Computed values

When CrIrTe (space group Cmcm) (+3.6% shear strain between [010] and [001]) is calculated with rVV10, the electronic density of states near the Fermi level (within about 0.2 eV) is 0.433 states/eV per atom, the energy relative to the unstrained structure is 2.396 meV per atom and the shearing stress (τ) is 1.016 GPa. We ran DFT (PBEsol) on AlZn2NaTe4 (space group I-42m, No. 121) and found that its me* is 0.13 m_e. When ZnCoRuTa (space group F-43m, No. 216) is calculated with PET-OMat-S (machine-learned potential), the B0 is 211 GPa. When delafossite CuYO2 (space group R-3m, No. 166) (-2% biaxial strain in the (11-20) plane) is calculated with DFT (r2SCAN), the lowest Γ-point phonon frequency excluding acoustic modes (imaginary reported as negative) is 123.7 cm^-1, the mean electronic dielectric constant ε∞ is 4.702 and the long-wavelength index of refraction (isotropic average) is 2.168. We ran DFT (r2SCAN) on AlBNSb (space group Pmm2) and found that its atomic volume is 14 Å3/atom. When AuPd5 (space group P4/mmm, No. 123) is calculated with DFT (r2SCAN), the atomic volume is 15 Å3/atom. When In2GaAl2N5 (space group R3m) (+2% uniaxial strain along [1-100], other dimensions held) is calculated with SevenNet-0 (machine-learned potential), the energy relative to the unstrained structure is 4.398 meV per atom and the uniaxial stress σ (positive in tension) is 5.356 GPa. We ran DFT (LDA) on V (space group Im-3m) (started as bcc) and found that its B0 is 209 GPa. In experiments on it, the bulk modulus is 155.57 GPa (cubic, 298 K). When Mg2AlNbO6 (space group Fm-3m) is calculated with SOGGA (remark: without LO-TO splitting), the highest Γ-point phonon frequency is 948 cm^-1. When Zn2C (space group P63/mmc, No. 194) (on the lattice of Al2C) is calculated with hybrid DFT (HSE06) (remark: without LO-TO splitting), the highest Γ-point phonon frequency is 546 cm^-1. We ran BEEF-vdW on Al5Cu3 (space group Amm2, No. 38) and found that its atomic volume is 15 Å3/atom. We ran rSCAN on TiSi2C3 (space group P3m1, No. 156) and found that its atomic volume is 11 Å3/atom. When ordered Ba0.5Sr0.5Al2S2Se2 (space group C222, No. 21) is calculated with HSE12s, the mh* (harmonic average over directions) is 0.793 m_e, the VRH shear modulus G is 19.97 GPa, the Hill-averaged Young's modulus is 50.08 GPa, the largest normal-mode wavenumber at the simulation cell's Brillouin-zone center is 492.8 cm^-1, the mixing energy relative to BaAl2S2Se2 and SrAl2S2Se2 in the Cccm structure is 2.416 meV per atom and the VRH Poisson's ratio is 0.254. When delafossite silver indium oxide (space group R-3m, No. 166) (+2.4% uniaxial strain along [1-100]) is calculated with GW (G0W0@r²SCAN), the computed Eg (direct) is 2.474 eV. As measured, unstrained AgInO2 (3-layer polytype, R-3m) has a smallest direct gap of 3.0 eV (powder, diffuse reflectance). When Al4Ga2AuLa (space group P4/mmm, No. 123) is calculated with PET-MAD-S 1.6 (machine-learned potential), the B0 is 93 GPa. We ran SevenNet-l3i5 (machine-learned potential) on CuSiAsSe (space group R3m, No. 160) and found that its B0 is 56 GPa. We ran PBEsol+D3(BJ) on NaBaBi (space group F-43m) (remark: doubtful; without LO-TO splitting) and found that its highest Γ-point phonon frequency is 136 cm^-1. We ran DFT (PBEsol) on Al5As2Sb3 (space group R3m) and found that its atomic volume is 27 Å3/atom. When chalcopyrite magnesium silicon arsenide is calculated with DFT (r2SCAN), the elastic stiffness constant C44 is 47.81 GPa, the VRH Poisson's ratio is 0.289, the aggregate compressional wave velocity VP is 5.529 km/s, the polycrystalline transverse sound velocity is 3.012 km/s and the θD from the mean sound velocity is 349.9 K. When 3R-silver aluminate is calculated with PET-MAD-S 1.6 (machine-learned potential), the atomic volume is 11 Å3/atom. In experiments on AgAlO2 (P63/mmc), the volume is 11.09 Å³/atom (diffraction). We ran DFT (PBEsol) on Ga2AgCuBr8 (space group C2, No. 5) (at 4.5 GPa) and found that its static relative permittivity is 6. When Cr2YGeSi (space group I4mm, No. 107) is calculated with DFT (LDA) (remark: not the ground state; doubtful: it includes the strain energy of another functional's geometry), the E_form is -0.4 eV/atom. We ran OFR2 on TiNb2SiC4 (space group P3m1, No. 156) (+1.5% shear strain between [1-100] and [0001]) and found that its electronic density of states near the Fermi level (within about 0.2 eV) is 0.473 states/eV per atom, its energy relative to the unstrained structure is 0.481 meV per atom and its shearing stress (τ) is 0.835 GPa. We ran DFT (PBEsol) on ordered Hf0.5Zr0.25Ti0.25N (space group P-6m2, No. 187) and found that its computed Eg is 0.0 eV.